Computed values

Tc₃N₂ in R3̄m, rhombohedral by r2SCAN => shear elastic modulus 176 GPa, elastic modulus 456 GPa
ThBeB₃ in P4/mbm, tetragonal by r2SCAN => crystallographic density Dx 7.54 g/cm3, decomposition energy ΔEd (compound minus competing phases) 39 meV/atom, cohesive energy Ec 6.15 eV/atom, Fermi-level density of states 0.16 per eV per atom
CuHg2AlTe4 in Pmn21 by derived from AMSET without the carriers' screening of phonons (r2SCAN's bands fitted to HSE06's, with spin-orbit coupling), and from the phonons' Boltzmann equation (r2SCAN+rVV10) => peak p-type ZT at 600 K with the lattice thermal conductivity scaled from 300 K 0.73
Tb₃ZrS₆ in Pnnm, orthorhombic by r2SCAN => shear elastic modulus 45 GPa, elastic modulus 114 GPa
trinickel silicide in Pm3̄m, cubic by r2SCAN => crystallographic density Dx 8.15 g/cm3, decomposition energy ΔEd (compound minus competing phases) -19 meV/atom, cohesive energy Ec 5.09 eV/atom, Fermi-level density of states 0.51 per eV per atom [measured: density 7.905 g/cm³ (Cu3Au type)]
K2Tl2Al3Si3O12Cl in P23 by r2SCAN => incompressibility 87 GPa
Ge₄SiO₄Se₆ in I4̄, tetragonal by HSE06 => calculated electronic band gap 3.3 eV
half-Heusler TiNiGe in F4̄3m, cubic, temperature: 300, bands: hse06, carriers: holes, doping: 19 by strained cells' levels (r2SCAN, without spin-orbit coupling) => hole deformation potential 1.6 eV
lithium strontium phosphate in P31c, trigonal by r2SCAN => incompressibility 73 GPa
CdBe2Te3 in Cmc21 by r2SCAN+rVV10 => crystallographic density Dx 5.50 g/cm3, decomposition energy ΔEd (compound minus competing phases) 18 meV/atom, cohesive energy Ec 3.23 eV/atom
ordered Ca₃Al₂Sb₃.₇₅As₀.₂₅ in Pm, monoclinic, (010) surface by r2SCAN => surface energy 0.6 J m-2
Mn₂FeAg₂ in P4/nmm, tetragonal by r2SCAN => lowest Drude plasma frequency in any crystal direction 1.45 eV, largest principal value of the plasma frequency tensor 4.45 eV, a-axis plasma energy ħω_p 4.45 eV, plasma frequency ωp along b 4.45 eV, plasma energy along the c direction 1.45 eV, vF (rms) 4.20 10⁵ m/s
CsSbP₂S₆ in P3, trigonal, (112̄1) surface by r2SCAN+rVV10 => surface energy 0.2 J m-2
copper pyrovanadate in P1̄, triclinic by r2SCAN+U => phonon mean free path at 50% cumulative lattice thermal conductivity at 300 K (BTE, r2SCAN+U) 24.4 nm, r2SCAN+U BTE 4ph share of heat-carrying phonon scattering at T = 300 K 16.0 %
magnesium silicon arsenide in P4₁2₁2, tetragonal by HSE06 => calculated electronic band gap 1.8 eV [measured: MgSiAs2 (I-42d): optical gap 1.83 eV (at an unstated temperature)]
ordered Na₀.₅Li₀.₅Zn₂InTe₄ in P4̄, tetragonal by AMSET (on r2SCAN's bands) => electron mobility in the photodiode 361.5 cm²/(V s), hole mobility in the photodiode 35.2 cm²/(V s)